{"compound": "NbZrTaO6", "space_group": "No. 156", "method": "MACE-MPA-0 (machine-learned potential)", "volume [Å³/atom]": 10.8}
{"compound": "Sr2GaTaO6", "space_group": "Fm-3m", "system": "+1% biaxial strain in the (110) plane", "method": "PET-OMat-S (machine-learned potential)", "lowest optical phonon at the zone centre (negative if imaginary) [cm⁻¹]": -104.8}
{"compound": "HInO2", "space_group": "Pmn21", "system": "at 10 GPa", "method": "PBE", "volume [Å³/atom]": 9.7, "experiment": "HInO2 (Pmn21) at ambient pressure: volume 9.80 Å³/atom (diffraction)"}
{"compound": "zinc silicon nitride", "space_group": "No. 187", "method": "LDA", "density of states within about 0.2 eV of the Fermi level [states/eV per atom]": 0.270}
{"compound": "InAu3O2", "space_group": "No. 67", "method": "LDA", "remark": "doubtful: it relaxed to a cell whose proportions differ from the given one's by over 8%", "formation energy [eV/atom]": -0.14}
{"compound": "MgAl", "space_group": "No. 123", "method": "r2SCAN", "density [g/cm³]": 2.267, "mean distance to the nearest neighbour [Å]": 2.969, "lattice constant a [Å]": 2.969, "lattice constant c [Å]": 4.261, "mean distance from the Mg site to its 12 nearest neighbours [Å]": 2.984}
{"compound": "CoNiB2", "space_group": "No. 31", "system": "-1.5% [100] uniaxial strain", "method": "PBE", "volume [Å³/atom]": 7.9}
{"compound": "YCd3", "space_group": "No. 225", "system": "at 2 gigapascals", "method": "PET-OMat-S (machine-learned potential)", "volume [Å³/atom]": 22.5, "experiment": "YCd3 (Fm-3m) at ambient pressure: volume 25.45 Å³/atom (diffraction)"}
{"compound": "ordered Ge0.5Sn2.5N4", "space_group": "No. 6", "method": "PBE", "remark": "doubtful: it includes the strain energy of another functional's geometry", "formation energy [eV/atom]": 0.32}
{"compound": "ZrGeSi2O8", "space_group": "No. 156", "method": "PBE", "remark": "doubtful: it includes the strain energy of another functional's geometry", "formation energy [eV/atom]": -2.45}
{"compound": "TiSiO4", "space_group": "Cmmm", "method": "PET-OMat-S (machine-learned potential)", "bulk modulus [GPa]": 240}
{"compound": "BiAuPdSn", "space_group": "No. 156", "method": "PET-MAD-S 1.6 (machine-learned potential)", "volume [Å³/atom]": 23.0}